Simulation summary

We ran r²SCAN+SOC on ordered Hf0.25Zr0.75Sb0.5P0.5 (Cm) and found that its density of electronic states g(E) within roughly 0.4 eV on either side of the Fermi level is 0.289 states/eV per atom.

When a neutral S-on-Tl antisite (S(Tl)) in NaTlS3 (Cm) (vs. pure elements, 30 atoms/cell) is calculated with HSE06 hybrid DFT (remark: doubtful: it includes the strain energy of another functional's geometry), the formation enthalpy is 2.3 eV.

When a (100) film of YbRu2Si2 (about 8 Å thick) is calculated with DFT (PBEsol), the a-axis lattice constant is 4.130 angstrom, the unit-cell parameter b is 9.523 angstrom, the average nearest-neighbor distance is 2.487 angstrom and the thickness t measured between outermost atomic centres is 6.204 angstrom.

We ran r2SCAN meta-GGA on the (10-10) surface of PtNi3 (R-3m) (6.8 Å film) and found that its density of electronic states g(E) within roughly 0.2 eV on either side of the Fermi level is 0.884 states/eV per atom, its spin polarization P close to the Fermi level is -61.40 % and its largest atomic spin magnetic moment is 1.054 μ_B.

When V substituting for Hf in Hf2Pt9Sb (P4/mmm) (1 in 4) is calculated with HSE06 hybrid DFT, the density of electronic states g(E) within roughly 0.4 eV on either side of the Fermi level is 0.245 states/eV per atom, the spin polarization P close to the Fermi level is 7.22 %, the cell spin magnetic moment is 2.048 μ_B and the largest atomic spin magnetic moment is 1.971 μ_B.

We ran HSE06 hybrid DFT on MgPt2Si2(010) surface (C2/m) (film thickness 10.3 Å) and found that its work function is 4.3 eV.

We ran DFT (PBEsol) on the (100) surface of Pb4SnSSe4 (I4/m) (19.1 Å film) and found that its surface energy γ is 0.4 J/m2.

We ran DFT-LDA on Y incorporated on the Ba sublattice (Y(Ba)) in rhombohedral double perovskite Ba2BiTaO6 (1-in-6 replacement) (remark: doubtful: it includes the strain energy of another functional's geometry) and found that its substitution energy is 0.4 eV.

When a neutral Rb-site vacancy (V(Rb)) (site 1 of 2) in Rb2Mo3As3 (P-6m2) (supercell of 32 atoms) is calculated with r2SCAN meta-GGA, the average outward movement of the atoms coordinating the defect site is 0.018 angstrom and the displacement d_max of the most displaced host atom is 0.121 angstrom.

When Li2TeI6 (R-3) is calculated with r²SCAN+D3(BJ), the cell volume per atom is 35 Å^3/atom.

We ran DFT-LDA on AgPbI3 (Cmc21) and found that its effective mass of electrons is 0.48 m_e.

When Rh3Cu (C2/m) is calculated with HSE12s, the density of electronic states g(E) within roughly 0.4 eV on either side of the Fermi level is 0.797 states/eV per atom.

We ran r2SCAN meta-GGA on a neutral N interstitial (N(i)) in Mg2Ni3Si Laves phase (supercell of 24 atoms) and found that its density of electronic states g(E) within roughly 0.4 eV on either side of the Fermi level is 0.433 states/eV per atom.

We ran DFT (PBEsol) on Sr3Cu4Al2 (C2/m) and found that its cell volume per atom is 22 Å^3/atom.

When ordered HgAl3.5In0.5Sb4Te (Pm) is calculated with PET-OMAD-S (machine-learned potential), the ΔE_f is -0.1 eV/atom.

When K4Ta3BiO12 (Im-3m) is calculated with r2SCAN meta-GGA, the effective mass of electrons is 0.28 m_e.

We ran DFT (PBEsol) on SrCaBi2O6 (R3) (remark: doubtful) and found that its static relative permittivity is 36.

When ZrSn3Se8 (P2/m) is calculated with HSE06+D3, the computed E_g (direct) is 0.923 eV.

When AgHg2AlSe4(100) surface (I-42m) (film thickness 6.0 Å) is calculated with HSE06 hybrid DFT, the ionization potential is 6.5 eV.

When CeGaO3 (R-3c) is calculated with DFT (PBEsol), the largest atomic spin magnetic moment is 0.972 μ_B.

We ran HSE12 on Mg3La2YAg3 (Amm2) and found that its computed E_g is 0.0 eV.

We ran HSE06 hybrid DFT on Ta incorporated on the Sc sublattice (Ta(Sc)) in rhombohedral ScCuO2 (1-in-7 replacement) (remark: doubtful: the moment doesn't fit the electron count, so bands are partly filled on this k-mesh) and found that its computed largest gap near E_F is 2.206 eV, its computed energy of the lowest unoccupied state relative to the highest occupied state is 0.000 eV, its cell spin magnetic moment is 1.25 μ_B and its largest atomic spin magnetic moment is 0.833 μ_B. Experiment gives undoped ScCuO2 (3-layer polytype, R-3m) an optical gap of 3.88 eV (powder, UV-vis absorption spectra).

When ordered HfSnS2.5Se1.5 (P3m1) is calculated with HSE06+D3(BJ), the computed largest gap near E_F is 1.297 eV and the computed energy of the lowest unoccupied state relative to the highest occupied state is 1.297 eV.

We ran HSE12s on CuAgHPS4 (P1) and found that its computed E_g is 2.9 eV.